DFT results

According to r²SCAN+SOC, tetragonal TiIn$_2$ (I4/mmm, No. 139) (remark: doubtful) has a DOS within ~0.2 eV of E$_F$ of 0.415 states/eV per atom.

At the optB88-vdW level, CsCl-type RuSi (Pm-3m, No. 221) (remark: doubtful) shows a DOS within ~0.2 eV of E$_F$ of 0.123 states/eV per atom.

At the DFT (r2SCAN) level, tetragonal TiHfCO (P4/mmm, No. 123) (in the TiHfCN lattice) shows a DOS within ~0.2 eV of E$_F$ of 0.393 states/eV per atom and an average band velocity magnitude at E$_F$ of 6.315 10⁵ m/s.

At the optB86b-vdW level, NbIr (P4/mmm) shows a DOS within ~0.2 eV of E$_F$ of 0.818 states/eV per atom, an average band velocity magnitude at E$_F$ of 6.144 10⁵ m/s, a G$_H$ of 114.0 GPa, a Young's modulus (Voigt–Reuss–Hill average) of 300.1 GPa, an elastic stiffness c11 of 458.7 GPa and an elastic stiffness c12 of 145.6 GPa. As measured, it has a Young's modulus of 268 GPa (L1_0).

According to DFT (r2SCAN), cubic PtCu$_3$ (Pm-3m, No. 221) (remark: doubtful) has a DOS within ~0.2 eV of E$_F$ of 0.422 states/eV per atom and an average band velocity magnitude at E$_F$ of 5.612 10⁵ m/s.

At the DFT (PBEsol) level, rock-salt SnSb (Fm-3m, No. 225) shows a DOS within ~0.2 eV of E$_F$ of 0.443 states/eV per atom, an average band velocity magnitude at E$_F$ of 13.60 10⁵ m/s, a G$_H$ of 28.48 GPa, a Young's modulus (Voigt–Reuss–Hill average) of 73.67 GPa, an elastic stiffness c11 of 142.3 GPa and an elastic stiffness c12 of 18.02 GPa.

According to DFT (r2SCAN), orthorhombic CaSn (Cmcm, No. 63) has a DOS within ~0.2 eV of E$_F$ of 0.422 states/eV per atom, an isotropically averaged Drude plasma energy of 2.923 eV and a ρ × λ (directional average) of 31.68 10⁻¹⁶ Ω m².

At the PW91 level, MgLi2 (Fd-3m) shows a DOS within ~0.2 eV of E$_F$ of 0.526 states/eV per atom.

According to DFT (PBEsol), Ag2InGa (P4/mmm) has a DOS within ~0.2 eV of E$_F$ of 0.331 states/eV per atom, an elastic stiffness c11 of 108.3 GPa, an elastic stiffness c12 of 70.56 GPa, an elastic stiffness c13 of 67.15 GPa, an elastic stiffness c33 of 111.6 GPa and an elastic stiffness c44 of -3.46 GPa.

According to DFT-LDA, NiAs-type PtSn (P63/mmc) (at 4 GPa) has a DOS within ~0.2 eV of E$_F$ of 0.344 states/eV per atom and an average band velocity magnitude at E$_F$ of 10.04 10⁵ m/s.

At the DFT (PBE) level, Ni2Si (I4/mmm) (on the lattice of Pt2Si) shows a DOS within ~0.2 eV of E$_F$ of 0.678 states/eV per atom, an average band velocity magnitude at E$_F$ of 4.593 10⁵ m/s and a maximum site-projected spin moment of 0.000 Bohr magnetons.

According to DFT (PBEsol), tetragonal Mo$_2$RhCu (P4mm, No. 99) has a DOS within ~0.2 eV of E$_F$ of 1.204 states/eV per atom and an average band velocity magnitude at E$_F$ of 2.286 10⁵ m/s.

At the DFT (PBE) level, cubic WRu$_2$In (Fm-3m, No. 225) (in the WRu$_2$Al lattice) shows a DOS within ~0.2 eV of E$_F$ of 1.096 states/eV per atom and an average band velocity magnitude at E$_F$ of 2.324 10⁵ m/s.

At the DFT (PBEsol) level, D022 TiAl3 (I4/mmm) shows a DOS within ~0.2 eV of E$_F$ of 0.435 states/eV per atom, an average band velocity magnitude at E$_F$ of 4.654 10⁵ m/s, an isotropically averaged Drude plasma energy of 4.257 eV, a Drude ħω_p (ab-plane component) of 4.363 eV, a ρ × λ (directional average) of 14.26 10⁻¹⁶ Ω m² and a (ρλ)_ab of 14.07 10⁻¹⁶ Ω m².

At the DFT (PBEsol) level, tetragonal TaWSi$_4$ (P4/mmm, No. 123) shows a DOS within ~0.2 eV of E$_F$ of 0.212 states/eV per atom, an isotropically averaged Drude plasma energy of 3.843 eV, a Drude ħω_p (ab-plane component) of 4.445 eV, a Drude plasma energy ħω_p along the c axis of 2.188 eV, a ρ × λ (directional average) of 22.73 10⁻¹⁶ Ω m² and a (ρλ)_ab of 17.12 10⁻¹⁶ Ω m².

At the DFT (PBE) level, rhombohedral Sb (R-3m) (at 0.5 GPa) (remark: doubtful) shows a DOS within ~0.2 eV of E$_F$ of 0.066 states/eV per atom.

At the DFT (r2SCAN) level, CoTe (P63/mmc) shows a DOS within ~0.2 eV of E$_F$ of 0.724 states/eV per atom and an average band velocity magnitude at E$_F$ of 3.604 10⁵ m/s.

At the SCC-DFTB (tight binding) level, 4H-Ag (P63/mmc before relaxation) shows a DOS within ~0.2 eV of E$_F$ of 0.339 states/eV per atom, an average band velocity magnitude at E$_F$ of 11.52 10⁵ m/s and a structural energy difference ΔE relative to the fcc phase of 1.80 meV per atom.

According to DFT (PBEsol), cubic LaZn (Pm-3m, No. 221) has a DOS within ~0.2 eV of E$_F$ of 1.005 states/eV per atom, an average band velocity magnitude at E$_F$ of 4.412 10⁵ m/s, an isotropically averaged Drude plasma energy of 5.095 eV and a ρ × λ (directional average) of 10.57 10⁻¹⁶ Ω m².

At the r²SCAN+SOC level, tetragonal TaSiC$_2$ (P-4m2, No. 115) shows a DOS within ~0.2 eV of E$_F$ of 0.218 states/eV per atom.

According to DFT-LDA, MgNi2Sb (Fm-3m) has a DOS within ~0.2 eV of E$_F$ of 0.390 states/eV per atom, an average band velocity magnitude at E$_F$ of 6.645 10⁵ m/s, a VRH Poisson's ratio of 0.341, a polycrystalline longitudinal elastic wave velocity v$_l$ of 5.091 km s⁻¹, a transverse elastic wave velocity in the polycrystal of 2.500 km s⁻¹ and a Debye temperature from elastic constants of 350.0 K.

According to DFT (PBEsol), orthorhombic TaVN$_2$ (Pmm2, No. 25) (in the TaNbN$_2$ lattice) has a DOS within ~0.2 eV of E$_F$ of 0.096 states/eV per atom.

According to DFT (PBE), rock-salt TiN (Fm-3m, No. 225) has a DOS within ~0.2 eV of E$_F$ of 0.407 states/eV per atom and an average band velocity magnitude at E$_F$ of 7.265 10⁵ m/s.

According to DFT-LDA, hexagonal Mo$_2$SbP (P-6m2, No. 187) (in the Mo$_2$AsP lattice) has a DOS within ~0.2 eV of E$_F$ of 0.464 states/eV per atom and an average band velocity magnitude at E$_F$ of 5.669 10⁵ m/s.

According to WC, cubic Mo$_3$Ni (Pm-3m, No. 221) has a DOS within ~0.2 eV of E$_F$ of 0.814 states/eV per atom and an average band velocity magnitude at E$_F$ of 5.352 10⁵ m/s.

At the DFT (r2SCAN) level, NiAs-type PtSb shows a DOS within ~0.2 eV of E$_F$ of 0.437 states/eV per atom and an average band velocity magnitude at E$_F$ of 7.729 10⁵ m/s.

At the DFT (PBE) level, WC-type TaN (+3% axial strain in the [0001] direction) shows a DOS within ~0.2 eV of E$_F$ of 0.034 states/eV per atom, a strain energy per atom of 21.79 meV per atom and a uniaxial stress (tension positive) of 21.09 GPa.

According to DFT (PBE), gamma-MoC ([11-20] axis strained by +1.5%, remaining dimensions unchanged) has a DOS within ~0.2 eV of E$_F$ of 0.219 states/eV per atom, an average band velocity magnitude at E$_F$ of 5.493 10⁵ m/s, an isotropically averaged Drude plasma energy of 4.128 eV, a ρ × λ (directional average) of 16.67 10⁻¹⁶ Ω m², a strain energy per atom of 4.384 meV per atom and a uniaxial stress (tension positive) of 8.834 GPa.

According to DFT (r2SCAN), ε-ZrH$_2$ (I4/mmm, No. 139) has a DOS within ~0.2 eV of E$_F$ of 0.176 states/eV per atom and an average band velocity magnitude at E$_F$ of 4.869 10⁵ m/s.

According to DFT (PBEsol), tetragonal VZr$_2$N$_3$ (I4/mmm, No. 139) (remark: not the ground state) has a DOS within ~0.2 eV of E$_F$ of 0.548 states/eV per atom, a spin polarization P close to the Fermi level of 34.81 %, a maximum site-projected spin moment of 1.075 Bohr magnetons, a G$_H$ of 144.4 GPa, a Young's modulus (Voigt–Reuss–Hill average) of 363.4 GPa and an elastic stiffness c11 of 451.7 GPa.

According to DFT (PBEsol), Be (P63/mmc) has a DOS within ~0.2 eV of E$_F$ of 0.075 states/eV per atom, an isotropically averaged Drude plasma energy of 5.810 eV, a Drude ħω_p (ab-plane component) of 6.201 eV, a Drude plasma energy ħω_p along the c axis of 4.936 eV, a ρ × λ (directional average) of 18.50 10⁻¹⁶ Ω m² and a (ρλ)_ab of 16.64 10⁻¹⁶ Ω m².

According to DFT (PBEsol), cubic Nb (Im-3m, No. 229) ([110] axis strained by -3%, remaining dimensions unchanged) has a DOS within ~0.2 eV of E$_F$ of 1.428 states/eV per atom, an average band velocity magnitude at E$_F$ of 5.874 10⁵ m/s, an isotropically averaged Drude plasma energy of 9.692 eV, a ρ × λ (directional average) of 3.716 10⁻¹⁶ Ω m², a strain energy per atom of 12.01 meV per atom and a uniaxial stress (tension positive) of -7.285 GPa. When unstrained Nb (Im-3m) is measured, the plasma energy is 7.91 eV (from infrared Drude fit, optical) and the product of resistivity and mean free path is 3.7 10⁻¹⁶ Ω m² (the empirical constant of Goodman and Kuhn).